DFT results

formula & symmetry & system & method & remark & result & measured \\
\hline
Se1 Te1 Zr1 & P1, #1 & - & r2SCAN+D3(BJ) & - & volume 28.4 Å³ per atom & - \\
Fe4 Pd3 Pt2 & Imm2, #44 & - & PBEsol & - & formation energy -0.07 eV per atom & - \\
Mg2LaBiO6 & R3 & R3 order with 50% unlike pairs & HSE06 & - & computed band gap 1.88 eV & - \\
SrPbSSe & R3m & - & PBEsol & - & formation energy -1.32 eV per atom & - \\
C1 Mo1 & F$\bar{4}$3m, #216 & - & GW (G0W0@PBE) & - & density of states within about 0.2 eV of the Fermi level 0.589 states/eV per atom; mean Fermi velocity 3.860 10⁵ m/s & - \\
Ag1 Li2 Sb1 & Amm2, #38 & on the lattice of In2AgSb & PBEsol & - & density of states within about 0.2 eV of the Fermi level 0.330 states/eV per atom; mean Fermi velocity 4.494 10⁵ m/s & - \\
ScInPo2 & P-3m1 & - & PET-MAD-S 1.6 (machine-learned potential) & - & shear modulus (Hill average) 24.44 GPa; Young's modulus (Hill average) 58.49 GPa; elastic constant C11 56.13 GPa; elastic constant C12 14.66 GPa; elastic constant C13 21.36 GPa; elastic constant C33 63.76 GPa & - \\
HgCoS2 & P63/mmc & - & LDA & - & volume 17.2 Å³ per atom & - \\
Mg1 Pb3 S4 & R$\bar{3}$m, #166 & - & vdW-DF2 & - & formation energy -0.93 eV per atom & - \\
Cs2K2HgSb2 & R-3m & - & HSE06 & - & computed band gap 1.30 eV & - \\
C$_{3}$H$_{20}$Cl$_{2}$N$_{2}$O$_{5}$Pt & P$\bar{1}$, #2 & at 1.5 GPa & HSE06+D3(BJ) & - & volume 8.3 Å³ per atom & C3H20Cl2N2O5Pt (P-1) at ambient pressure: volume 9.32 Å³/atom (150 K, diffraction) \\
C$_{6}$H$_{3}$F$_{3}$ & C2/c, #15 & at 3 GPa & HSE06+D3 & - & volume 9.3 Å³ per atom & C6H3F3 (C2/c) at ambient pressure: volume 11.65 Å³/atom (233 K, diffraction) \\
MgZnC & P4222 & - & HSE06 & - & volume 12.3 Å³ per atom & - \\
Co1 Ga1 O6 Sr1 & P$\bar{3}$1m, #162 & - & r²SCAN & doubtful: two programs disagree under PBEsol & density of states within about 0.4 eV of the Fermi level 0.629 states/eV per atom; spin polarisation near the Fermi level -33.90 %; largest spin moment on one atom 1.111 μB; energy relative to the P312 order 64.61 meV/atom & - \\
Au4In3Sb3 & P3m1 & -2% biaxial strain in the (0001) plane & PBEsol & - & volume 23.3 Å³ per atom & - \\
Co1 Cu5 Pt2 & I4/mmm, #139 & on the lattice of CoPt2Ni5 & r²SCAN & - & mean distance to the nearest neighbour 2.490 Å; mean distance from the Cu site to its 12 nearest neighbours 2.561 Å & - \\